Computed values

At the rVV10 level, SbB3N4 (Imm2, #44) (external pressure of 3 GPa) shows a ρ_calc of 3.501 g/cc, a mean nearest-neighbour distance of 1.482 Å and an avg. NN distance at the Sb site (3 neighbors) of 2.252 Å.
According to PBEsol, Ba2CeMoSe6 (P4/mmm, #123) has a ρ_calc of 5.659 g/cc, a mean nearest-neighbour distance of 2.775 Å, a cell parameter a of 5.271 Å, a c-axis lattice parameter of 10.40 Å and an average distance from the Se site to its first coordination shell of 2.601 Å.
According to PBEsol, NbTiSi4 (F222, #22) has a ρ_calc of 4.958 g/cc, a mean nearest-neighbour distance of 2.538 Å, a cell parameter a of 4.783 Å, a b-axis length of 8.251 Å, a c-axis lattice parameter of 8.592 Å and an avg. NN distance at the Nb site (10 neighbors) of 2.685 Å.
At the PBEsol level, Pb3SnTi2O9 (Pm, #6) shows a ρ_calc of 8.406 g/cc, a mean nearest-neighbour distance of 2.031 Å, a cell parameter a of 5.716 Å, a b-axis length of 3.959 Å, a c-axis lattice parameter of 8.904 Å and a β (conventional cell) of 106.1 °.
At the r²SCAN level, Mg3Al2S6 (R3, #146) shows a ρ_calc of 2.102 g/cc, a mean nearest-neighbour distance of 2.294 Å, a cell parameter a of 6.846 Å, a c-axis lattice parameter of 18.64 Å and an avg. NN distance at the Mg site (4 neighbors) of 2.436 Å.
At the PBEsol level, Sr3O2S (P-3m1, #164) shows a ρ_calc of 4.567 g/cc, a mean nearest-neighbour distance of 2.668 Å, a cell parameter a of 3.810 Å, a c-axis lattice parameter of 9.455 Å and an avg. NN distance at the Sr site (6 neighbors) of 2.711 Å.
At the PBE level, NaBiS2 (R-3m, #166) shows a ρ_calc of 5.008 g/cc, a mean nearest-neighbour distance of 2.882 Å, a cell parameter a of 4.074 Å, a c-axis lattice parameter of 20.49 Å and a min. NN distance for Bi of 2.856 Å.
According to PBE, wurtzite AlAs (P63mc, #186) has a ρ_calc of 3.594 g/cc, a mean nearest-neighbour distance of 2.480 Å, a cell parameter a of 4.045 Å, a c-axis lattice parameter of 6.645 Å and an avg. NN distance at the As site (4 neighbors) of 2.482 Å. Experimentally, AlAs (zincblende, F-43m) has a density of 3.76 g/cm³ (calculated from lattice parameter).
At the PBEsol level, CsCl-type IrAl shows a ρ_calc of 13.57 g/cc, a mean nearest-neighbour distance of 2.593 Å, a cell parameter a of 2.994 Å and an avg. NN distance at the Ir site (8 neighbors) of 2.593 Å. Experiment gives it a density of 13.709 g/cm³ (X-ray) and a = 2.983 Å (CsCl type).
According to rev-vdW-DF2, B2NSb (P-6m2, #187) has a ρ_calc of 4.201 g/cc, a mean nearest-neighbour distance of 1.930 Å, a cell parameter a of 3.344 Å, a c-axis lattice parameter of 6.426 Å and an avg. NN distance at the Sb site (3 neighbors) of 1.930 Å.
At the PBEsol level, W (Im-3m) shows a ρ_calc of 19.46 g/cc, a mean nearest-neighbour distance of 2.731 Å, a cell parameter a of 3.154 Å and an avg. NN distance at the W site (8 neighbors) of 2.731 Å. In experiments on it, the density is 19.3 g/cm³ (cubic) and a = 3.16 Å (bcc, pyrolytic deposit).
According to PBE, hcp Ir has a ρ_calc of 21.89 g/cc, a mean nearest-neighbour distance of 2.735 Å, a cell parameter a of 2.749 Å, a c-axis lattice parameter of 4.455 Å and an avg. NN distance at the Ir site (12 neighbors) of 2.742 Å. Experiment gives Ir (fcc, Fm-3m) a density of 22.4 g/cm³ (293 K).
At the r²SCAN level, AgIn (C2/m, #12) shows a ρ_calc of 8.838 g/cc and a mean nearest-neighbour distance of 2.849 Å.
At the PBEsol level, antifluorite Rb2Te (Fm-3m) shows a ρ_calc of 3.300 g/cc, a mean nearest-neighbour distance of 3.654 Å, a cell parameter a of 8.439 Å and an avg. NN distance at the Te site (8 neighbors) of 3.654 Å. Measurements on Rb2Te (Fm-3m) find a = 8.49 Å (powder). Measurements on Rb2Te (phase not stated) find a density of 3.62 g/cm³ (pycnometric).
At the PBEsol level, NaGa2 (I4/mmm, #139) shows a ρ_calc of 4.607 g/cc, a mean nearest-neighbour distance of 2.899 Å, a cell parameter a of 2.943 Å, a c-axis lattice parameter of 13.52 Å and an avg. NN distance at the Ga site (12 neighbors) of 2.995 Å.
At the PBEsol level, FeCoPd2 (Fm-3m) shows a ρ_calc of 10.35 g/cc, a mean nearest-neighbour distance of 2.575 Å, a cell parameter a of 5.947 Å and an avg. NN distance at the Pd site (8 neighbors) of 2.575 Å.
According to PBEsol, Hf2ZrC3 (P-3m1) has a ρ_calc of 10.82 g/cc, a mean nearest-neighbour distance of 2.309 Å, a cell parameter a of 3.272 Å, a c-axis lattice parameter of 8.013 Å and an avg. NN distance at the Zr site (6 neighbors) of 2.328 Å.
At the PBEsol level, Zn2AgBiO4 (Pmc21, #26) shows a ρ_calc of 7.871 g/cc, a mean nearest-neighbour distance of 2.051 Å, a cell parameter a of 3.061 Å, a b-axis length of 11.44 Å, a c-axis lattice parameter of 6.164 Å and an avg. NN distance at the Zn site (5 neighbors) of 2.056 Å.
According to PBEsol, In2GaAl2As5 (Imm2, #44) has a ρ_calc of 4.869 g/cc, a mean nearest-neighbour distance of 2.490 Å, a cell parameter a of 4.125 Å, a b-axis length of 20.59 Å, a c-axis lattice parameter of 5.845 Å and an avg. NN distance at the As site (4 neighbors) of 2.529 Å.
At the PBE level, V3C2F (P-4m2, #115) shows a ρ_calc of 5.216 g/cc, a mean nearest-neighbour distance of 2.104 Å, a cell parameter a of 2.777 Å, a c-axis lattice parameter of 8.083 Å and an average distance from the V site to its first coordination shell of 2.128 Å.
According to PBE, SrBaHf2O6 (P4/mmm, #123) has a ρ_calc of 7.763 g/cc, a mean nearest-neighbour distance of 2.256 Å, a cell parameter a of 5.898 Å, a c-axis lattice parameter of 4.168 Å and an avg. NN distance at the Hf site (6 neighbors) of 2.085 Å.
At the PBEsol level, chalcopyrite MgSiAs2 shows a ρ_calc of 3.591 g/cc, a mean nearest-neighbour distance of 2.425 Å, a cell parameter a of 5.936 Å, a c-axis lattice parameter of 10.62 Å and an avg. NN distance at the Mg site (4 neighbors) of 2.618 Å. As measured, it has a = 5.908, c = 10.6 Å.
At the PBE level, Nd2CoO4 (I4/mmm, #139) shows a ρ_calc of 7.677 g/cc, a mean nearest-neighbour distance of 2.100 Å, a cell parameter a of 3.770 Å, a c-axis lattice parameter of 12.53 Å and an avg. NN distance at the Co site (4 neighbors) of 1.885 Å.
According to PBEsol, LiAg5Pb2 (Pm, #6) has a ρ_calc of 10.64 g/cc, a mean nearest-neighbour distance of 2.880 Å, a cell parameter a of 5.246 Å, a b-axis length of 4.790 Å, a c-axis lattice parameter of 5.967 Å and a β (conventional cell) of 90.92 °.